First-principles data

| crystal | space group | case | measured | method | remark | result |
|---|---|---|---|---|---|---|
| double perovskite Ba2CaIrO6 | - | +2.4% strain applied along the [001] axis | - | DFT-PBEsol | not the ground state | net moment 0.21 μB per atom |
| ordered W0.5Mo0.5N | P3m1, no. 156 | - | - | SevenNet-0 (machine-learned potential) | - | volume 10.3 Å³ per atom |
| ordered GeS0.2Te0.8 | Cm, no. 8 | (001) plane strained biaxially by +2.4% | - | GW (G0W0@PBE) | - | calculated smallest direct gap 0.923 eV |
| AuCuSn2 | Pmma, no. 51 | - | - | PET-OMat-S (machine-learned potential) | - | lowest optical phonon at the zone centre (negative if imaginary) 32.37 cm⁻¹ |
| SnSi5Ge6 | C2 | +3% uniaxial strain along [010], other dimensions held | - | DFT-PBE | - | calculated smallest direct gap 0.436 eV |
| Fe | I4/mmm, no. 139 | (001) plane strained biaxially by +2% | Fe (bct, I4/mmm): saturation moment per atom 2.2 μB (40 K, 0.8 nm film on MgO(001), Au capped, polarised neutron reflection) | DFT-PBE | - | net moment 0.00 μB per atom |
| Li5TaO5 | C2/m, no. 12 | - | - | DFT (LDA) | doubtful | hole mass (harmonic mean over directions) 1.727 m_e |
| Mn2AlAs3 | P-6m2 | at 9 GPa | - | DFT-PBEsol | - | volume 14.4 Å³ per atom |
| Zn6STe5 | P-4m2, no. 115 | - | - | Stillinger-Weber (force field) | - | bulk modulus 62 GPa |
| ZrNiSi2 | Pmn21, no. 31 | -3% strain applied along the [001] axis | - | PET-OMat-S (machine-learned potential) | - | volume 14.3 Å³ per atom |
| V2WMoSe8 | P-6m2 | - | - | rev-vdW-DF2 | - | calculated band gap 0.00 eV |
| La3YO6 | P3m1, no. 156 | (0001) plane strained biaxially by -0.5% | - | HSEsol | - | calculated smallest direct gap 5.478 eV |
| ordered MnS0.5Te0.5 | P-6m2, no. 187 | - | - | DFT (LDA) | doubtful | density of states within about 0.2 eV of the Fermi level 0.240 states/eV per atom |
| Ge2SbInTe5 | P3m1, no. 156 | (0001) plane strained biaxially by -2.4% | - | r2SCAN+rVV10 | - | calculated band gap 0.00 eV |
| θ-TaN | - | - | volume 10.78 Å³/atom (diffraction) | r2SCAN+rVV10 | - | volume 10.8 Å³ per atom |
| Pt2NiCu3 | Cm | -1% biaxial strain in the (001) plane | - | DFT-PBEsol | - | volume 12.4 Å³ per atom |